With EAM (force field), we obtain for FePtPd14 (Amm2) an incompressibility of 195 GPa. With MACE-MPA-0 (machine-learned potential), we obtain for ordered Hf₀.₂₅Zr₀.₇₅O₂ (R3̄m) a Hill-averaged shear modulus GH of 86.88 GPa, a Hill Young's modulus EH of 232.0 GPa, a C11 of 347.7 GPa, a C12 of 148.5 GPa, a C13 of 206.6 GPa and a C33 of 292.7 GPa. With r²SCAN+rVV10, we obtain for SnC2N2Se2 (P-1) (on the lattice of SnC2N2S2) (remark: doubtful) a conduction-band effective mass of 1.26 m₀. Calculations on LiTaPtZn (F4̄3m) with HSE12s yield a cell volume per atom of 14.3 A^3/atom. With r²SCAN, we obtain for anti-CdCl2-type dicesium oxide a cell volume per atom of 34.3 A^3/atom. Experiment gives it a volume of 33.10 Å³/atom (diffraction). Calculations on Sn2Ge3Se2Te3 (Imm2) (-1.5% uniaxial strain along [001]) with r²SCANh yield a calculated electronic band gap of 0.40 eV. With MACE-MPA-0 (machine-learned potential), we obtain for CaYIr2Ga (Imm2) a cell volume per atom of 20.5 A^3/atom. With GGA-PBEsol, we obtain for TiRu₂MoN₄ (P3̄m1) a density of states N(E) averaged over approximately EF ± 0.2 eV of 0.783 states/eV per atom. With HSE, we obtain for Co₅Ni₃Pd₂ (Amm2) a density of states N(E) averaged over approximately EF ± 0.2 eV of 0.316 states/eV per atom, a DOS spin polarization near EF of -31.12 % and a highest spin magnetic moment among all atomic sites of 2.239 μ_B. With GLLB-SC, we obtain for InAl5As3P3 (P3m1) a calculated electronic band gap of 1.42 eV. With r²SCAN+D3(BJ), we obtain for YInCl₆ (C2/m) (remark: doubtful) a hole eff. mass (directional harmonic avg.) of 1.768 m₀. Calculations on Ba2CuAgSb2 (P-6m2) (+1% uniaxial strain along [11-20]) with MS2 yield a calculated electronic band gap of 0.00 eV.